GW (G₀W₀@PBE) predicts that Al2AsP (P-4m2) has a computed electronic band gap of 1.82 eV. PBE+U gives ZnSnO₃ (C2/m, monoclinic) a computed minimum direct energy gap of 1.137 eV. In the lab, ZnSnO3 (R-3) shows an optical gap of 3.7 eV (at an unstated temperature, by optical absorption). r2SCAN meta-GGA gives a neutral Sn(Cu) center in NiAs-type SnCu (P6₃/mmc, hexagonal) (32-atom cell, Cu-rich growth conditions) (remark: doubtful: it includes the strain energy of another functional's geometry) an E_form of 1.56 eV. GGA-PBEsol predicts that ordered In₀.₄Ga₀.₆P₀.₂As₀.₈ (I4̄m2, tetragonal) has an elastic-constant Debye temperature T_D of 300.3 K. CHGNet 0.3.0 (machine-learned potential) predicts that a (112̄0) slab of ordered Mg₀.₅Cd₀.₅Te (P3m1, trigonal) (4.6 Å thin film) has an E_surf of 0.15 J m-2. rev-vdW-DF2 predicts that a sheet of alpha-MoO3 (Pnma) (1 layer) has an average distance from each atom to its closest neighbor of 1.769 Å, an out-of-plane distance between the outermost atoms of 6.321 Å, a unit-cell edge length a of 3.689 Å and a unit cell dimension b of 3.876 Å. GGA-PBEsol gives a (110) slab of LiVF₄ (I4₁/a, tetragonal) (6.9 Å thin film) a magnetic moment of 0.33 μB/atom. GGA-PBE predicts that a (001) slab of TiGeSi (C2/c, monoclinic) (6.5 Å thin film) has a D(E) averaged from about 0.2 eV below to about 0.2 eV above E_F of 0.978 states/eV per atom. GGA-PBE gives an In(Pb) center in nadorite (PbSbO₂Cl) (1-in-6 replacement) (remark: doubtful) a maximum site-projected spin moment of 0.182 μ_B. MACE-MPA-0 (machine-learned potential) predicts that NbWSi₄ (Cmmm, orthorhombic) has an E_form of -0.42 eV/atom. r2SCAN meta-GGA predicts that a (110)-cut slab of NaBi (thickness ≈ 14 Å, indexed as {100} in the underlying cubic cell) has a work function φ of 3.02 eV. rev-vdW-DF2 gives a neutral v(O) center in ThSiO₄ (I4₁/amd, tetragonal) (cell size N_atoms = 36) a computed maximum gap around the Fermi energy of 2.793 eV and a computed occupied-unoccupied gap of 2.793 eV.